First-principles data

| Crystal | Symmetry | Case | Functional | Remark | Result | lab value |
|---|---|---|---|---|---|---|
| B2 TiRu | - | ε_biax = +2.4% in the (111) plane | DFT (PBE) | - | density of states within about 0.2 eV of the Fermi level 0.277 states/eV per atom; mean Fermi velocity 6.089 10⁵ m/s; energy relative to the unstrained cell 15.02 meV/atom; mean in-plane stress, positive in tension 7.428 GPa | - |
| antifluorite Na2O | - | - | DFT-LDA | - | bulk modulus 58 GPa | bulk modulus = 55.6 GPa (synchrotron powder X-ray diffraction in a diamond anvil cell) |
| AuAg | #74 | - | r2SCAN meta-GGA | doubtful: it includes the strain energy of another functional's geometry | energy relative to the R-3m order -10.48 meV/atom | - |
| PbSiAs2 | #160 | ε_biax = +0.75% in the (0001) plane | MACE-MPA-0+D3(BJ) (machine-learned potential) | without LO-TO splitting | highest zone-center phonon 375 cm-1 | - |
| CoNi3Si8 | #12 | ε_biax = +1% in the (100) plane | r2SCAN meta-GGA | - | density of states within about 0.4 eV of the Fermi level 0.174 states/eV per atom | - |
| InGaSeTe | #46 | ε_biax = +1% in the (001) plane | DFT (PBEsol) | - | volume 27 Å³/atom | - |
| NiS | #225 | ε_[111] = +3%, uniaxial | DFT (PBE) | - | volume 13 Å³/atom | unstrained NiS (R3m): volume = 14.02 Å³/atom (diffraction) |
| WReS4 | - | 2D slab, +2% in-plane uniaxial strain perpendicular to the shortest lattice vector, other dimensions fixed | DFT (PBE) | - | calculated band gap 0.0 eV | - |
| ZrClF | #194 | - | DFT-LDA | - | density of states within about 0.2 eV of the Fermi level 0.951 states/eV per atom | - |
| MgPb3O4 | #107 | - | rev-vdW-DF2 | - | lattice constant a 5.693 Å; density 7.565 g/cm³; mean distance to the nearest neighbour 2.135 Å; shortest distance from Pb to its first shell of neighbours 2.340 Å; longest distance from Pb to its first shell of neighbours 2.347 Å | - |
| SnGe2SiO8 | C2/m | -0.5% biaxial strain in the (001) plane | DFT (PBEsol) | - | hole mass (harmonic mean over directions) 1.361 m_e; energy relative to the unstrained cell 0.664 meV/atom; mean in-plane stress, positive in tension -1.921 GPa | - |
| IrOS | #156 | - | rev-vdW-DF2 | without LO-TO splitting | highest zone-center phonon 403 cm-1 | - |
| Ag2CuSn | P3m1 | at 10 GPa | PET-MAD-S 1.6 (machine-learned potential) | - | volume 16 Å³/atom | - |
| Fe3MnPtNi | #99 | ε_biax = -0.75% in the (001) plane | PET-OMat-S (machine-learned potential) | - | volume 12 Å³/atom | - |
| Ba3RhVO7 | #107 | - | MACE-MPA-0 (machine-learned potential) | - | lowest optical phonon at the zone centre (negative if imaginary) -249.6 cm⁻¹ | - |
| MgB2H8 | #102 | - | optB86b-vdW | - | hole mass (harmonic mean over directions) 1.961 m_e | - |
| In2GaAlSb4 | #6 | ε_biax = +1.6% in the (100) plane | DFT (PBEsol) | - | calculated band gap 0.0 eV | - |
| Ga3Al2P5 | #160 | - | DFT (PBE) | - | density 3.324 g/cm³; mean distance to the nearest neighbour 2.383 Å; lattice constant a 3.895 Å; lattice constant c 47.68 Å; mean distance from the P site to its 4 nearest neighbours 2.385 Å | - |
| Al2Ga4P3As3 | #1 | ε_[010] = -1%, uniaxial | r2SCAN+D3(BJ)-ATM | - | energy relative to the unstrained cell 0.956 meV/atom; uniaxial stress, positive in tension -1.386 GPa | - |
| InAlSe3 | R-3 | - | SevenNet-0 (machine-learned potential) | - | formation energy -0.6 eV/atom | - |
| CaMg4Y | #187 | ε_biax = -1.6% in the (0001) plane | WC | - | volume 26 Å³/atom | - |
| YScInN3 | #44 | - | MACE-MPA-0+D3(BJ) (machine-learned potential) | - | shear modulus (Hill average) 115.0 GPa; Young's modulus (Hill average) 285.3 GPa; Poisson's ratio (Hill average) 0.241; longitudinal speed of sound in a polycrystal 7.311 km/s; transverse speed of sound in a polycrystal 4.271 km/s; elastic Debye temperature 603.4 K | - |
| Al2NP | #156 | 15 GPa | DFT-LDA | - | lowest optical phonon at the zone centre (negative if imaginary) 131.3 cm⁻¹ | - |
| PbSnS2 | #14 | - | DFT-LDA | doubtful: the k-points may have missed a band edge, or a crossing of bands | electron effective mass 0.22 m_e | - |